DFT results

[GFN1-xTB (tight binding)] SnGeSi8C10 [Pm]: atomic volume = 11.6 Å³ per atom
[DFT (PBE)] GaGePt12Sn2 [#139]: atomic volume = 16.1 Å³ per atom
[SevenNet-0 (machine-learned potential)] BiSc3Se2Te4 [#6]: atomic volume = 33.6 Å³ per atom
[DFT (PBEsol)] ordered Rb0.5K0.5Ba1.5Sr1.5 [#6]: atomic volume = 60.0 Å³ per atom
[DFT (PBE)] ordered Al0.5In0.5P [#115]: atomic volume = 23.4 Å³ per atom
[MEAM (force field)] hcp Co: atomic volume = 11.1 Å³ per atom [experiment: volume = 11.08 Å³/atom (diffraction)]
[DFT (PBEsol)] Hf2ZrTi2N5 [Imm2]: atomic volume = 10.7 Å³ per atom
[DFT (PBE)] LaNb2O8Sc [#82]: atomic volume = 12.9 Å³ per atom